DFT results

formula, space group, system, functional, calculated Eg (direct) [eV], lab value
ZnSnN2, Pca21, "(100) surface, 8.9 Å film", PBE+D3(BJ), 0.400, -
MgSiN2, -, "(110)-oriented slab, ~10 Å thick, indexed on the ordered crystal's axes, outermost Mg replaced by Hg", PBEsol, 2.317, -
Cd3Br4Cl2, P-1, "two-dimensional (2D) nanosheet, 1L", rev-vdW-DF2, 3.348, -
wurtzite BN, -, -, HSE06@PBE, 9.910, "BN (hexagonal (layered), P63/mmc): smallest direct gap 6.42 eV (film, 300 K, photocurrent excitation spectroscopy)"